Simulation summary

Compound & Space group & Case & Functional & Computed band gap [eV] & expt. \\
\hline
Mg3HgS4 & P-43m & at 2 GPa & PBEsol+D3(BJ) & 2.0 & - \\
ordered Zr$_{0.5}$Ti$_{0.5}$Mn$_2$ & F$\bar{4}$3m & - & WC & 0.0 & - \\
W$_2$NbHfC$_4$ & Cmmm & - & DFT (PBEsol) & 0.0 & - \\
ordered Ga$_{0.25}$Al$_{0.75}$N & Amm2 & -1.5% (001) biaxial strain, out-of-plane dimension fixed & hybrid DFT (HSE06) & 4.4 & Ga0.25Al0.75N (alloy, P63mc): band gap 5.2 eV (film, doped, 295 K, photoluminescence) \\
Al$_5$N$_2$P$_2$Sb & R3m & under uniaxial strain of +2.25% in the [11$\bar{2}$0] direction & hybrid DFT (HSE06) & 0.0 & - \\
Mg3Cd2HgS6 & P3m1 & - & r2SCAN+SOC & 1.5 & - \\
ZnIrLa & P$\bar{6}$m2 & - & TM & 0.0 & - \\
Ni$_2$W$_3$Ta & Fmm2 & - & PBEsol+DMFT & 0.0 & - \\
InCr$_2$B$_2$ & Cmmm & +4.5% [010] uniaxial strain, lateral dimensions fixed & hybrid DFT (HSE06) & 0.0 & - \\
BeMg$_3$Se$_4$ & P$\bar{4}$3m & - & DFT (r2SCAN) & 3.4 & - \\
TlNa$_2$KBrCl$_3$ & Pm & +1.5% (001) biaxial strain & hybrid DFT (HSE06) & 4.6 & - \\
Zn$_3$BeS$_4$ & P$\bar{4}$3m & under uniaxial strain of -0.8% in the [001] direction & HSEsol & 3.9 & - \\